Simulation summary

With r2SCAN+rVV10, we obtain for Ge5Sn (P-3m1) a volume of 24.5 Å³ per atom.

With PET-OMAD-S (machine-learned potential), we obtain for Heusler AlCu2Ti (remark: without LO-TO splitting) a highest zone-center phonon of 282 cm⁻¹.

Calculations on Ag3RbTe2 (P-3m1) with r2SCAN+rVV10 yield a volume of 34.6 Å³ per atom. When Ag3RbTe2 (C2/m) is measured, the volume is 28.47 Å³/atom (diffraction).

Calculations on Ni2Pt2Al (C2/m) with LDA+SOC yield a density of states within about 0.2 eV of the Fermi level of 1.032 states/eV per atom.

Calculations on ThAg2K2S4 (C2/m) (-1.6% [100] uniaxial strain) with PBEsol (remark: without LO-TO splitting) yield a highest zone-center phonon of 286 cm⁻¹.

Calculations on Al3AsSb2 (P3m1) (under biaxial strain of -2.4% in the (0001) plane) with r2SCAN yield a volume of 26.3 Å³ per atom.

With PBEsol, we obtain for MoTiSi2C4 (P3m1) (P = 4 GPa) a lowest optical phonon at the zone centre (negative if imaginary) of 85.66 cm⁻¹.

Calculations on Sc2S (P-3m1) (+2.4% [1-100] uniaxial strain) with TM yield a density of states within about 0.2 eV of the Fermi level of 1.017 states/eV per atom and a mean Fermi velocity of 2.241 10⁵ m/s.

With PBEsol, we obtain for Rb2H2S (I4/mmm) an elastic constant C33 of 30.62 GPa, an elastic constant C44 of 4.79 GPa, a Poisson's ratio (Hill average) of 0.307, a longitudinal speed of sound in a polycrystal of 3.105 km/s, a transverse speed of sound in a polycrystal of 1.638 km/s and an elastic Debye temperature of 192.9 K.

Calculations on Bi2Ca3Sr2O2 (P-4m2) with MACE-MPA-0 (machine-learned potential) yield a volume of 27.0 Å³ per atom.

With LDA (VWN), we obtain for LaOI (P4/nmm) a computed band gap of 3.12 eV. In experiments on it, the band gap is 4.82 eV (powder, diffuse reflectance).

With r2SCAN, we obtain for Ca2LiNaAsP (Pmm2) (periodic 1/1 multilayer) a density of 2.376 g/cm³, a mean distance to the nearest neighbour of 2.869 Å, a lattice constant a of 4.725 Å, a lattice constant b of 4.762 Å, a lattice constant c of 6.709 Å and a mean distance from Na to its 4 nearest neighbours of 2.937 Å.

Calculations on ZrSe3 (P21/m) (-1% [010] uniaxial strain) with GFN1-xTB (tight binding) yield an energy relative to the unstrained cell of 0.715 meV/atom and a uniaxial stress, positive in tension of -0.951 GPa.

Calculations on WSTe (R3m) (under biaxial strain of +1% in the (0001) plane) with SevenNet-0+D3(BJ) (machine-learned potential) (remark: without LO-TO splitting) yield a highest zone-center phonon of 342 cm⁻¹.

Calculations on Ir2CaO6 (P-31m) with MS-B86bl yield a computed band gap of 0.00 eV.

With revTPSS, we obtain for Ag2CdTiTe4 (I-42m) a computed band gap of 0.33 eV.

With rVV10, we obtain for Ga2SeTe2 (R-3m) (on the lattice of Sb2SeTe2) a lowest optical phonon at the zone centre (negative if imaginary) of -121.7 cm⁻¹.

Calculations on KCP (Cc) with TM yield a volume of 28.2 Å³ per atom.

With r2SCAN, we obtain for rhombohedral FeBiO3 (-1% [0001] uniaxial strain) (remark: without LO-TO splitting) a highest zone-center phonon of 631 cm⁻¹. As measured, unstrained FeBiO3 (rhombohedral R3c) has a highest zone-centre phonon of 525 cm⁻¹ (bulk sample, E mode, Raman spectroscopy).

With WC, we obtain for AgAu4Sr (F-43m) (remark: doubtful) a density of states within about 0.2 eV of the Fermi level of 0.399 states/eV per atom.

With LDA, we obtain for GaIn2La3 (P-3m1) a volume of 27.8 Å³ per atom.

With r2SCAN+D4, we obtain for Ga2CaSiP3N (Cm) (remark: doubtful: it includes the strain energy of another functional's geometry) an energy of mixing from CaGa2SiN4 and CaGa2SiP4 in the I-42m structure of 25.68 meV/atom.

With DD-RSH-CAM, we obtain for GaAl3Sb4 (Cm) a computed band gap of 0.98 eV.

Calculations on Si2Ge3C (Imm2) (shear strain of +0.75% between the [010] and [100] directions) with GFN1-xTB (tight binding) yield a lowest optical phonon at the zone centre (negative if imaginary) of 72.92 cm⁻¹.

Calculations on Hg2Cd2SSe3 (P3m1) with PBEsol yield an elastic constant C44 of 12.23 GPa, a Poisson's ratio (Hill average) of 0.376, a longitudinal speed of sound in a polycrystal of 3.291 km/s, a transverse speed of sound in a polycrystal of 1.468 km/s and an elastic Debye temperature of 162.9 K.

With r2SCAN, we obtain for In2Al5Sb7 (I-4m2) (remark: doubtful) an electron effective mass of 0.17 electron masses.

Calculations on SnGe4SSe4 (R3m) (-1% [0001] uniaxial strain) with LDA (remark: doubtful: it relaxed to a cell whose proportions differ from the given one's by over 8%) yield an energy relative to the unstrained cell of 0.368 meV/atom and a uniaxial stress, positive in tension of -0.524 GPa.

Calculations on wurtzite BeO (P63mc) with LDA yield a static dielectric constant of 6.8. In experiments on BeO (P63mc), the static permittivity is 6.5 (298 K).

With r2SCAN, we obtain for Ga5PSb4 (R3m) a formation energy of -0.24 eV per atom.

Calculations on Ga3InP2Sb2 (Pm) (under uniaxial strain of -4.5% in the [100] direction, other dimensions fixed) with r2SCAN yield a mean distance to the nearest neighbour of 2.433 Å, a shortest distance from P to its first shell of neighbours of 2.354 Å and a longest distance from P to its first shell of neighbours of 2.496 Å.

Calculations on AlGa2B3N2P4 (Cm) with PET-MAD-S 1.6 (machine-learned potential) yield a formation energy of -0.40 eV per atom.

Calculations on ZrMgO3 (R-3c) with r2SCAN yield a formation energy of -3.29 eV per atom.